Computed values

| Formula | Space group | Case | Method | Remark | Result | measured |
|---|---|---|---|---|---|---|
| La2Mg | No. 63 | (100) facet, 3.8 Å film | PBEsol | - | workfunction 2.99 eV | - |
| Ga2PtZr | No. 62 | (001) facet, 14.8 Å film | r2SCAN | - | near-Fermi-level density of states (DOS, window half-width ≈ 0.2 eV) 0.423 states/eV per atom | - |
| ZnLiRbO2 | No. 12 | - | SevenNet-0 (machine-learned potential) | - | compression modulus 50 GPa | - |
| GaIn7Se6S2 | No. 6 | - | LDA | - | calculated widest band gap in the vicinity of the Fermi level 0.377 eV; calculated E_LUMO − E_HOMO 0.377 eV | - |
| CaAl2O4 | P21/m | C substituting for O (site 2 of 4), 1 in 32 | r2SCAN+D3(BJ)-ATM | - | net spin magnetisation per cell 2 μ_B; largest single-site spin moment (m_max) 1.031 μ_B | - |
| Ti2Se3 | No. 11 | (010) facet, 7.0 Å film | LDA | - | IP 5.13 eV | - |
| AgAlS2 | R-3m | Cu substituting for Ag, 14.3% Cu | GW (G₀W₀@r2SCAN) | - | calculated widest band gap in the vicinity of the Fermi level 2.681 eV; calculated E_LUMO − E_HOMO 2.681 eV | undoped AgAlS2 (I-42d): band gap = 3.13 eV (single crystal, room-temperature gap) |
| LaBiO3 | No. 161 | - | HSE06 | - | calculated band gap E_g 4.46 eV | - |
| YBa3Sb2O9 | No. 164 | neutral Y_Ba (site 1 of 2), 30-atom cell | HSEsol | doubtful: the cell's symmetry or starting geometry may have kept it from a lower structure | near-Fermi-level density of states (DOS, window half-width ≈ 0.4 eV) 0.058 states/eV per atom | - |
| PtCo2W | No. 123 | - | PBEsol | - | near-Fermi-level density of states (DOS, window half-width ≈ 0.4 eV) 1.070 states/eV per atom | - |
| IrB | Cmcm | (100) surface, 8.1 Å film | r2SCAN | - | workfunction 4.99 eV | - |
| Ga2Al2Pd2Sc3 | No. 6 | - | SevenNet-0 (machine-learned potential) | - | ΔH_f -0.81 eV atom⁻¹ | - |
| InCa4Sb | No. 123 | - | r2SCAN-L | - | near-Fermi-level density of states (DOS, window half-width ≈ 0.4 eV) 0.379 states/eV per atom | - |
| PdNiCuGa | I-4m2 | Zn substituting for Ga, 1 in 8 | PBEsol | - | near-Fermi-level density of states (DOS, window half-width ≈ 0.4 eV) 0.351 states/eV per atom | - |
| OsLaRb2O6 | No. 225 | - | LDA | - | near-Fermi-level density of states (DOS, window half-width ≈ 0.4 eV) 0.441 states/eV per atom | - |
| VAgRb2Se4 | No. 70 | - | r2SCAN | - | calculated smallest valence-to-conduction band gap at the same k-point 1.400 eV | - |
| L12 Pt3Cr | - | As_Cr, 1 in 8 | PET-OMat-S (machine-learned potential) | - | substitution energy E_sub 0.93 eV | - |
| AgSr4 | No. 87 | (001) facet, 8.1 Å film | r2SCAN+D3(BJ) | - | workfunction 2.63 eV | - |
| Pt2Fe3 | - | (001)-oriented film, about 9 Å thick ({100} on the underlying cubic axes) | LDA | - | magnetic moment per atom 1.90 Bohr magnetons per atom | - |
| In2Ni2Sr | - | (001)-oriented film, about 10 Å thick (on the ordered crystal's own axes), with Al for the outermost In | PBEsol | - | calculated band gap E_g 0.00 eV | - |
| AlAg2Mn2S6 | No. 12 | (110) facet, 9.7 Å film | HSE06 | - | IP 6.06 eV | - |
| Pb2Sn2S3Te | P-1 | (100) surface, 6.9 Å film | r2SCAN | doubtful: the cell's symmetry or starting geometry may have kept it from a lower structure | slab thickness d between the centres of the outermost atoms 6.082 Å; closest atom–atom distance 2.565 Å | - |
| Ru3Te8 | No. 148 | - | HSE06 | - | calculated widest band gap in the vicinity of the Fermi level 0.201 eV; calculated E_LUMO − E_HOMO 0.000 eV | - |
| In3Ga2P4As | I-4m2 | Zn substituting for In (next to 2 As and 2 P), 1 in 9 | BEEF-vdW | doubtful: it includes the strain energy of another functional's geometry | substitution energy E_sub 0.35 eV | - |
| chromium disulfide (CrS2) | No. 160 | two-dimensional crystal, 4 layers | LDA | doubtful | IP 5.73 eV | - |
| α-MnMoO4 | C2/m | Al substituting for Mn (site 2 of 2), 12.5% Al | DD-r2SCANH | not the ground state; doubtful: the k-mesh, or the interpolation on it, may be too coarse | calculated E_LUMO − E_HOMO 0.489 eV | - |
| Cu4WMoHf10 | No. 65 | - | MACE-MPA-0 (machine-learned potential) | doubtful: it relaxed to a cell whose proportions differ from the given one's by over 8% | volume per atom 18.7 Å^3/atom | - |
| InPt2ScSr | No. 119 | Hg_In, 1 in 5 | PBEsol | - | substitution energy E_sub 0.47 eV | - |
| Al2GeO5 | Cmcm | (001) surface, 14.2 Å film | PBEsol | - | calculated smallest valence-to-conduction band gap at the same k-point 3.270 eV | - |
| CuSrTeO6 | No. 149 | neutral O_i, 27-atom cell | r2SCAN | - | maximum host-atom displacement 1.244 Å | - |
| TlTaSe3 | Pnma | (001) surface, 7.4 Å film | r2SCAN | - | IP 5.30 eV | - |
| SnV3Ta2 | No. 194 | neutral Ta_Sn, 36-atom cell, from the pure elements | PET-OMat-S (machine-learned potential) | - | defect formation enthalpy ΔH_f -0.06 eV | - |